| compound | space group | system | method | remark | volume per atom [Å^3/atom] | expt. |
|---|---|---|---|---|---|---|
| Ga$_2$Ni$_2$ScLa | C2/m | - | HSE12s | - | 18 | - |
| Ca2Au2AsBi | P3m1 | - | HSE06 | - | 24 | - |
| Ca2RhAuN | P4/mmm | - | HSE06 | - | 19 | - |
| MoTa$_5$Si$_2$ | P-4m2 | - | PBEsol | - | 16 | - |
| IrNi$_2$ | P-6m2 | - | optB88-vdW | - | 12 | - |
| ScSF | P4/nmm | - | r2SCAN+SOC | - | 14 | - |
| ReB2-type RuB$_2$ | - | uniaxial strain ε = +2% along [0001] | r2SCAN-L | - | 9 | unstrained RuB2 (Pmmn): volume 8.97 Å³/atom (diffraction) |
| NaLi2I3Br6 | C2/m | - | PET-OMat-S (machine-learned potential) | - | 35 | - |
| Cu$_2$ZrGe | Fm-3m | - | rMS-RPBEl | - | 15 | - |
| SnHfSe$_2$Te$_2$ | P3m1 | - | r2SCAN+rVV10 | - | 29 | - |
| TaAlBa$_2$O$_6$ | Fm-3m | - | LDA | - | 12 | - |
| L12 Co$_3$Ti | - | - | r²SCAN | doubtful | 12 | volume 11.80 Å³/atom (diffraction) |
| Au$_2$InSb | Pm | uniaxial strain ε = -0.75% along [010] | HSE06 | doubtful: it relaxed to a cell whose proportions differ from the given one's by over 8% | 22 | - |
| InPdAu$_2$ | I4/mmm | - | optB88-vdW | - | 18 | - |
| B$_2$PAs | Pmc2$_1$ | (001) in-plane biaxial strain of +2.4% | PBEsol+D3(BJ) | - | 13 | - |
| Ni$_3$Ti$_2$ | C2/m | - | r²SCAN | - | 13 | - |